Calculated properties

zinc-blende AlP / SOGGA11 (remark: doubtful) / ε(0) 11; vs measured: static permittivity 9.8 (compilation)
Ta2NbAl2, (100) film, about 14 Å thick (on the ordered crystal's own axes), with Ga for the outermost Al / HSE06 hybrid DFT / theoretical electronic band gap 0.0 eV
ordered W0.75Mo0.25S0.5SeTe0.5 [P3m1], P incorporated on the Se sublattice (site 3 of 4), 1/12 substitution / r²SCAN+D3(BJ) / unit-cell parameter a 3.320 Å / c 26.07 Å / average nearest-neighbor distance at the 3-coordinate dopant site 2.403 Å / relative change in mean atomic volume -0.961 %
ordered Ba0.5Sr0.5Ga3Al0.25In0.75 [I4mm] / r2SCAN meta-GGA / formation energy per atom -0.4 eV/atom
PtAu5Ag4 [P4/mmm] / PET-OMat-S (machine-learned potential) (remark: without LO-TO splitting) / highest Γ-point phonon frequency 154 cm-1
La6Ir2PtNi [R3], neutral interstitial H atom, supercell size: 30 atoms / optB88-vdW / density of electronic states g(E) within roughly 0.4 eV on either side of the Fermi level 0.776 states/eV per atom
TaSi2 [P3212], Ni substituting for Ta, 1 in 9 / HSE06 hybrid DFT / substitutional energy 2.6 eV
Mg4Au2Sn [R-3m] / r2SCAN meta-GGA / unit-cell parameter a 4.634 Å / c 23.56 Å